Computed values

Crystal; Space group; Case; Theory; Calculated minimum direct band gap [eV]; lab value
CuPt-ordered GaAlAs2; #160; -; LDA (VWN); 0.483; -
In3AlN4; P-43m; -; mBJ; 1.478; -
Ge2CO2; #119; -3% biaxial strain in the (001) plane; PBE+D3; 1.616; -
WMo3S8; P-6m2; +1% biaxial strain in the (0001) plane; DFT (LDA); 1.469; -
α-quartz SiO2; P3221; -; SCAN; 6.667; SiO2 (P42/mnm): optical gap = 8.75 eV (single crystal, 290 K, optical absorption threshold)
LaBiAl2O6; #123; -; HSE06@PBE; 4.622; -
CdHgSe2; P3m1; -; DFT-HSE06; 0.599; -
indium monoiodide; -; sheet, -0.5% uniaxial strain in its plane, at right angles to a shortest lattice vector; DFT-HSE06; 2.781; -
TaSbV2O10; #75; -; RPBE; 2.106; -
indium sesquioxide; #43; -; HSEsol; 1.876; In2O3 (cubic, Ia-3): band gap = 2.8 eV
Mo2SeTe3; #156; +2% uniaxial strain along [11-20], other dimensions held; PBE+D3(BJ); 0.827; -
Na2LiS3; #38; +1% biaxial strain in the (001) plane; DFT-r2SCAN; 1.949; -